{"compound": "Au₄MnCu", "space_group": "P2/m", "method": "BEEF-vdW", "electronic density of states near the Fermi level (within about 0.4 eV) [states/eV per atom]": 0.391, "spin polarization near EF [%]": -25.20, "highest spin magnetic moment among all atomic sites [μB]": 4.061}
{"compound": "fluorite-type barium dichloride", "method": "DFT-r2SCAN", "volume [Å^3/atom]": 32.9, "experiment": "volume = 32.95 Å³/atom (diffraction)"}
{"compound": "Sc₂InGaO₆", "space_group": "P3̄m1", "method": "DFT-HSE06", "calculated minimum direct band gap [eV]": 3.754}
{"compound": "Y3Au2Ge", "space_group": "P4/mmm", "method": "DFT-r2SCAN", "volume [Å^3/atom]": 23.0}